Simulation summary

With r2SCAN meta-GGA, we obtain for Cs₄TlCl₅ (space group No. 79) a volume of 41.1 Å^3/atom. With DFT (PBEsol), we obtain for In3BP4 (space group Pmm2) a volume of 21.2 Å^3/atom. Calculations on AlGa₃Te₃Se (space group No. 8) with PET-OMat-S+D3(BJ) (machine-learned potential) yield a volume of 28.5 Å^3/atom. Calculations on CuGe2As3 (space group Imm2) with PET-OMat-S (machine-learned potential) yield a volume of 22.9 Å^3/atom. With DFT (PBEsol), we obtain for MgHgSe₂ (space group No. 8) a volume of 27.5 Å^3/atom. Calculations on Mg₄Rh₂Ag₃ (space group No. 164) with mBEEF yield a volume of 16.1 Å^3/atom. Calculations on Li₄V₄Os₄Sn₃Pb (space group No. 215) with PET-MAD-S 1.6+D3(BJ) (machine-learned potential) yield a volume of 14.8 Å^3/atom. Calculations on Pd₄Te (space group No. 43) with PET-OMat-S (machine-learned potential) yield a volume of 16.9 Å^3/atom. With MACE-MPA-0 (machine-learned potential), we obtain for CoPt₃Cu₃Ni (space group No. 5) a volume of 13.2 Å^3/atom. Calculations on Sb4TeSe3Br4 (space group P3m1) with HSE06+D3 yield a volume of 31.3 Å^3/atom. With DFT (PBEsol), we obtain for B1 niobium carbide a volume of 11.0 Å^3/atom. In experiments on it, the volume is 11.16 Å³/atom (diffraction). Calculations on Al₂Mo₅ (space group No. 166) with HSE06 hybrid DFT yield a volume of 15.3 Å^3/atom. With rev-vdW-DF2, we obtain for CoPtSe₄ (space group No. 12) a volume of 19.1 Å^3/atom. Calculations on MgS2 (space group Pa-3) with HSE06 hybrid DFT yield a volume of 18.8 Å^3/atom. Calculations on W₄SeS₇ (space group No. 8) with r2SCAN+D3(BJ) yield a volume of 18.3 Å^3/atom. Calculations on Ti₃Co₂Ni₂Zn (space group No. 8) with r2SCAN meta-GGA (remark: doubtful) yield a volume of 12.9 Å^3/atom. With DFT (PBEsol), we obtain for TaNb₃Sn₂O₁₂ (space group No. 1) a volume of 12.9 Å^3/atom. Calculations on Sr₂PdNiAs₄ (space group No. 38) with DFT (PBEsol) yield a volume of 20.4 Å^3/atom. Calculations on Ti₆MoFe (space group No. 69) with PET-OMat-S (machine-learned potential) yield a volume of 15.9 Å^3/atom. With DFT (PBEsol), we obtain for Ni₃Si₄ (space group No. 12) a volume of 12.4 Å^3/atom. With DFT (PBEsol), we obtain for TiNb₈ (space group No. 12) a volume of 17.3 Å^3/atom. Calculations on NbRu₃Ge₂ (space group No. 123) with PET-OMAD-S (machine-learned potential) yield a volume of 14.1 Å^3/atom. With DFT (PBEsol), we obtain for Ag2CdSnSe4 (space group Fmm2) a volume of 27.3 Å^3/atom. Calculations on BaMg2P2O8 (space group P-3) with DFT (PBEsol) yield a volume of 15.3 Å^3/atom.